DFT results

Task: estimate the PBE+D3(BJ) result for trigonal GeSSe [P3m1, trigonal].
Answer: volume 21 Å³/atom

Task: estimate the r2SCAN result for Sn3Si4Ge7 [R3m] (+1.5% biaxial strain in the (0001) plane).
Answer: volume 25 Å³/atom

Task: estimate the PET-OMAD-S (machine-learned potential) result for trigonal Pb2GeSe3 [P-3m1, trigonal].
Answer: elastic constant C44 44.99 GPa, Poisson's ratio (Hill average) 0.291, longitudinal speed of sound in a polycrystal 3.335 km/s, transverse speed of sound in a polycrystal 1.811 km/s and elastic Debye temperature 203.1 K

Task: estimate the revPBE result for PdAu [R-3m] (+2.25% biaxial strain in the (0001) plane).
Answer: volume 17 Å³/atom

Q: What does PBE+D3(BJ) give for monoclinic NbPt3S6Se2 [P2/m, monoclinic] (pressurized to 8 GPa) (remark: doubtful)?
A: The density of states within about 0.4 eV of the Fermi level is 0.365 states/eV per atom.

Task: estimate the HSE06@PBE result for trigonal magnesium zinc oxide Mg2ZnO3 [P-3m1, trigonal] (-1.6% isotropic strain within the (0001) plane).
Answer: theoretical smallest direct gap 5.215 eV

Task: estimate the r2SCAN result for tetragonal lanthanum bismuth aluminum oxide LaBiAl2O6 [I-42m, tetragonal].
Answer: density 7.656 g/cm³, mean distance to the nearest neighbour 2.021 Å, lattice constant a 5.325 Å, lattice constant c 7.617 Å and mean distance from the Bi site to its 4 nearest neighbours 2.463 Å

Q: What does PBEsol give for BaSrTi2O6 [Amm2] (+3% biaxial strain in the (001) plane, other dimensions held)?
A: The lowest optical phonon at the zone centre (negative if imaginary) is -213.8 cm⁻¹, the mean electronic relative permittivity is 5.936 and the long-wavelength refractive index (mean over directions) is 2.436.
When Ba0.5Sr0.5TiO3 (alloy, Pm-3m) is measured, the electronic permittivity is 5.43 (298 K, square of refractive index, film deposited at 25% OMR, refractive index squared) and the refractive index is 2.37 (film, at 600 nm, 298 K).

Task: estimate the WC result for GaSb [I-4m2] (at 1 GPa).
Answer: density of states within about 0.2 eV of the Fermi level 0.387 states/eV per atom and mean Fermi velocity 12.04 10⁵ m/s

Task: estimate the PBE0@PBE result for monoclinic zinc hafnium tin oxide Zn4HfSnO8 [P2/m, monoclinic].
Answer: theoretical band gap 4.2 eV

Task: estimate the SevenNet-0 (machine-learned potential) result for orthorhombic nickel monosilicide (NiSi) [Pmmn, orthorhombic] (+3.6% isotropic strain within the (010) plane) (remark: doubtful: it relaxed to a cell whose proportions differ from the given one's by over 8%).
Answer: volume 12 Å³/atom
When unstrained NiSi (Pnma) is measured, the volume is 12.15 Å³/atom (diffraction).

Q: What does r2SCAN give for trigonal intermetallic AuNiPdSn [P3m1, trigonal]?
A: The mean Fermi velocity is 4.326 10⁵ m/s.

Q: What does PW91 give for B2 CoAl [Pm-3m] (+1.5% uniaxial strain along [001])?
A: The density of states within about 0.2 eV of the Fermi level is 0.421 states/eV per atom.

Task: estimate the PBEsol result for tetragonal SnGeTe2 [P4/mmm, tetragonal].
Answer: density 6.496 g/cm³ and mean distance to the nearest neighbour 3.055 Å

Task: estimate the PBE result for mullite-type Bi2Al4O9 (+2% isotropic strain within the (001) plane).
Answer: electron effective mass 0.59 m_e

Task: estimate the r2SCAN result for hcp elemental silver [P63/mmc, hexagonal] (remark: without LO-TO splitting).
Answer: highest zone-center phonon 167 cm-1